First-principles data

Calculations on Fe5Si7 [I4mm] with MACE-MPA-0 (machine-learned potential) (remark: without LO-TO splitting) yield a top optical phonon of 354 cm-1. Calculations on SrHgGeSe₄ [#40] (under 1 GPa pressure) with HLE16 yield a hole mass (harmonic mean over directions) of 0.864 m_e. Calculations on Ru₃CoAgAl₄ [#42] (biaxial ε_∥ = +3.6%, (001) plane) with HSE06 (remark: doubtful: the average over energy may be far from the value at the Fermi level itself, and can even change the other way) yield a density of states within about 0.2 eV of the Fermi level of 0.282 states/eV per atom. With HSE06, we obtain for K₂TaAlO₆ [#225] a calculated band gap of 0.00 eV. With AM05, we obtain for SrBi₂PbO₆ [#146] a hole mass (harmonic mean over directions) of 7.346 m_e. In experiments on unstrained C4H5N3O5 (P-1), the volume is 9.84 Å³/atom (170 K, diffraction). With r2SCAN+D3(BJ), we obtain for C4H5N3O5 [P-1] (+1.5% biaxial strain in the (001) plane) a volume of 9.5 Å³/atom. With PET-OMat-S (machine-learned potential), we obtain for Ti₂RuNi₂Al₅ [#123] (remark: without LO-TO splitting) a top optical phonon of 352 cm-1. Calculations on Pd₅AuIn₄ [#123] (biaxial ε_∥ = +1%, (100) plane) with r2SCAN yield a density of states within about 0.2 eV of the Fermi level of 0.329 states/eV per atom, an energy relative to the unstrained cell of 0.638 meV/atom and a mean in-plane stress, positive in tension of 0.803 GPa. Calculations on CaAuSb [P63mc] (+2.4% biaxial strain in the (10-10) plane, other dimensions held) with r2SCAN-L (remark: doubtful: the average over energy may be far from the value at the Fermi level itself, and can even change the other way) yield a density of states within about 0.2 eV of the Fermi level of 0.039 states/eV per atom. With PBEsol, we obtain for TiSnN2H2 [P4mm] a lowest optical phonon at the zone centre (negative if imaginary) of -596.5 cm⁻¹. Calculations on rutile tantalum(IV) oxide [#136] (biaxial ε_∥ = -1.2%, (110) plane) with optB88-vdW yield a density of states within about 0.2 eV of the Fermi level of 0.365 states/eV per atom. With r2SCAN, we obtain for Hg6ZnCd5Se4Te8 [Fmm2] (+2.4% shear strain between [100] and [010]) (remark: doubtful: the gap is so narrow that the bands may be crossed or inverted) a calculated band gap of 0.08 eV. Calculations on HfTi2PdNi3P4 [Pm] (at 4 GPa) with PET-MAD-S 1.6 (machine-learned potential) yield a volume of 13.8 Å³/atom. Calculations on In₆MoO₁₂ [#148] with MS1 yield an energy of formation of -1.70 eV/atom. With mBEEF, we obtain for antiperovskite Ba3SnO [Pm-3m] an energy of formation of -1.58 eV/atom. Calculations on Li2CdSiSe4 [I-42m] with M05 yield a calculated smallest direct gap of 3.956 eV. Calculations on In5GaP4Sb2 [Cm] (-1.6% biaxial strain in the (001) plane) with r2SCAN yield a volume of 27.1 Å³/atom. Calculations on In₄PAsSb₂ [#39] with PET-OMAD-S (machine-learned potential) yield an energy of formation of -0.12 eV/atom. With HISS, we obtain for BaRhRuSn₂ [#129] a calculated band gap of 0.00 eV. With PBEsol, we obtain for Ti₄Ir₂Co₄NiPtAl₄ [#121] a calculated band gap of 0.00 eV. Calculations on Ag3PS4 [I-42m] (-2% biaxial strain in the (001) plane) with HSE06 yield a strain normal to the (001) plane of 2.789 %. Calculations on Ga₄Se₃S₂ [#12] with PBEsol yield a volume of 19.9 Å³/atom. With PET-MAD-S 1.6 (machine-learned potential), we obtain for HfPtS₄ [#109] an energy of formation of -0.86 eV/atom. With WC, we obtain for Y5O7 [C2/m] (+4.5% uniaxial strain along [010]) a density of states within about 0.4 eV of the Fermi level of 0.168 states/eV per atom.